Simulation summary

We ran r²SCAN-L on AgCuSn [P-6m2, no. 187] and found that its average volume per atom is 18.7 Å3/atom.
We ran SOGGA11 on V4AuCuC2 [P-6m2] and found that its average volume per atom is 12.5 Å3/atom.
We ran PBEsol on MoSi2-type Au2Al [I4/mmm] (-0.5% biaxial strain in the (001) plane) and found that its average volume per atom is 16.1 Å3/atom.
We ran PBEsol on GaBP2 [R3m] (+2% biaxial strain in the (0001) plane) and found that its average volume per atom is 16.1 Å3/atom.
We ran PET-OMAD-S+D3(BJ) (machine-learned potential) on AlCu2GaO4 [P-6m2, no. 187] and found that its average volume per atom is 10.2 Å3/atom.
We ran PBEsol on RbLiI2 [Immm] and found that its average volume per atom is 38.4 Å3/atom.
We ran MACE-MPA-0+D3(BJ) (machine-learned potential) on AcInS2 [P21/m, no. 11] (remark: doubtful: it relaxed to a cell whose proportions differ from the given one's by over 8%) and found that its average volume per atom is 24.7 Å3/atom.
When Mo2Ta2W3 [R-3m, no. 166] is calculated with r²SCAN, the average volume per atom is 16.3 Å3/atom.
We ran r²SCAN+SOC on Al4CuMo3 [P4/mmm, no. 123] and found that its average volume per atom is 14.6 Å3/atom.
We ran MACE-MPA-0 (machine-learned potential) on LaMgPd2Si [I-4m2, no. 119] and found that its average volume per atom is 20.1 Å3/atom.
When BaMgMoO6Sr [F-43m, no. 216] is calculated with PET-MAD-S 1.6 (machine-learned potential), the average volume per atom is 12.8 Å3/atom.
When SZr [P4/nmm, no. 129] (biaxially strained by -0.8% in the (110) plane) is calculated with PBEsol, the average volume per atom is 17.0 Å3/atom. Measurements on unstrained SZr (P4/nmm) find a volume of 19.88 Å³/atom (diffraction).
When Lu2Se3 [C2/m] is calculated with r²SCAN, the average volume per atom is 27.0 Å3/atom.
We ran r²SCAN on HgMn3Te4 [P1, no. 1] (+3% uniaxial deformation along [010]) and found that its average volume per atom is 32.7 Å3/atom.
We ran HSE06 on CaGeIr2Si [I4mm, no. 107] (biaxially strained by +1% in the (100) plane) and found that its average volume per atom is 17.4 Å3/atom.
We ran PBEsol on AlLi8 [I4/mmm, no. 139] and found that its average volume per atom is 18.4 Å3/atom.